## trigonal GaAl<sub>2</sub>P<sub>3</sub> in P3m1, (11-20) surface plane, slab thickness = 5.8 Å
HSE06@PBE results
ionization potential (IP): 6.07 eV

## MgS, slab model of the (001) surface, ~10 Å thick
HSE06@PBE results
ionization potential (IP): 6.27 eV

## orthorhombic SrF<sub>2</sub> in Pnma, (010) surface plane, slab thickness = 3.8 Å
HSE06@PBE results
ionization potential (IP): 10.17 eV
experiment: SrF2 (Fm-3m): ionisation energy 10.96 eV (printed as work function, counted from valence band top)

## 2H-WTe<sub>2</sub>, freestanding sheet, 3 monolayers
DFT (PBE) results
ionization potential (IP): 4.63 eV

## rhombohedral LiAgCl<sub>2</sub> in R3m, (11-20) surface plane, slab thickness = 6.0 Å
HSE06 hybrid DFT results
ionization potential (IP): 7.44 eV

## β-Bi<sub>2</sub>O<sub>3</sub>, (001) surface plane, slab thickness = 5.5 Å
r2SCAN+rVV10 results
ionization potential (IP): 6.71 eV

## rhombohedral GaAl<sub>4</sub>P<sub>5</sub> in R3m, (11-20) surface plane, slab thickness = 3.9 Å
DFT (PBEsol) results
ionization potential (IP): 5.94 eV

## trigonal GaAlPAs in P3m1, (11-20) surface plane, slab thickness = 3.9 Å
DFT (PBEsol) results
ionization potential (IP): 5.73 eV

## hexagonal In<sub>2</sub>TeSe in P6<sub>3</sub>mc, freestanding sheet, 1L
rev-vdW-DF2 results
remark: doubtful
ionization potential (IP): 5.51 eV

## BN, slab model of the (110) surface, ~9 Å thick
DFT-LDA results
ionization potential (IP): 6.82 eV

## Si3As2P, sheet
WC results
ionization potential (IP): 5.31 eV

## rhombohedral In<sub>2</sub>O<sub>3</sub>, (0001) surface plane, slab thickness = 12.1 Å
DFT (PBEsol) results
ionization potential (IP): 6.39 eV
experiment: In2O3 (Ia-3): ionisation energy 8.15 eV

## epsilon-InSe, freestanding sheet, 2 monolayers
r2SCAN meta-GGA results
ionization potential (IP): 5.92 eV

## α-GeSe, freestanding sheet, 1L
HSE06@PBE results
ionization potential (IP): 4.75 eV
experiment: GeSe (orthorhombic layered, Pnma): ionisation energy 5.48 eV (XPS)

## orthorhombic HfZrO<sub>4</sub> in Cmmm, (010) surface plane, slab thickness = 10.4 Å
DFT (PBE) results
ionization potential (IP): 6.89 eV

## orthorhombic HfSiO<sub>4</sub> in Cmmm, (010) surface plane, slab thickness = 9.8 Å
HSE06@PBE results
ionization potential (IP): 8.11 eV

## TaNSe in P21/c, (001) surface, 5.6 Å film
r2SCAN+rVV10 results
ionization potential (IP): 5.86 eV

## rhombohedral Sn<sub>4</sub>GeSeTe<sub>4</sub> in R3m, (11-20) surface plane, slab thickness = 8.7 Å
DFT (PBEsol) results
ionization potential (IP): 4.56 eV

## HfZrPtS6, sheet
DFT (PBE) results
ionization potential (IP): 6.37 eV

## α-Mg<sub>3</sub>Bi<sub>2</sub>, (11-20) surface plane, slab thickness = 9.4 Å
HSE06 hybrid DFT results
ionization potential (IP): 4.32 eV

## BaCuTeF in P4/nmm, (100) surface, 8.6 Å film
MS2 results
ionization potential (IP): 3.19 eV

## monoclinic HfS<sub>3</sub> in P2<sub>1</sub>/m, freestanding sheet, 1L
vdW-DF2 results
ionization potential (IP): 6.23 eV

## rhombohedral CaCdF<sub>4</sub> in R-3m, (11-20) surface plane, slab thickness = 7.6 Å
HSE06@PBE results
ionization potential (IP): 8.69 eV

## Sr3CrN3 in P63/m, (0001) surface, 5.3 Å film
DFT (PBE) results
remark: doubtful
ionization potential (IP): 2.32 eV

## BiSbS3 in R3m, sheet, 1 layer
HSE06@PBE results
remark: doubtful
ionization potential (IP): 6.48 eV

## Bi<sub>2</sub>In<sub>2</sub>As<sub>3</sub>Br<sub>3</sub>, As<sub>In</sub><sup>0</sup> center (next to 1 As and 5 Br) in a sheet, simulation box of 20 atoms
HSE06@PBE results
remark: doubtful
ionization potential (IP): 5.69 eV

## stishovite (SiO2) in P42/mnm, (001) surface, 4.0 Å film
DFT (PBEsol) results
ionization potential (IP): 6.91 eV
experiment: SiO2 (amorphous): ionisation energy 9.4 eV

## β-Si<sub>3</sub>N<sub>4</sub> in P6<sub>3</sub>/m, (0001) surface plane, slab thickness = 4.4 Å
PBE0@PBE results
ionization potential (IP): 7.13 eV

## Bi2Sb2SeTe5, sheet
HSE06 hybrid DFT results
ionization potential (IP): 5.40 eV

## CuPt-ordered InAlP2 in R3m, (11-20) surface, 4.0 Å film
DFT (PBE) results
ionization potential (IP): 5.76 eV

## pseudobrookite MgTi<sub>2</sub>O<sub>5</sub>, (010) surface plane, slab thickness = 9.8 Å
DFT (PBEsol) results
ionization potential (IP): 7.63 eV

## wurtzite HgTe in P6<sub>3</sub>mc, (11-20) surface plane, slab thickness = 9.2 Å
HSE06 hybrid DFT results
ionization potential (IP): 5.46 eV
experiment: HgTe (F-43m): ionisation energy 5.5 eV (photoelectric threshold)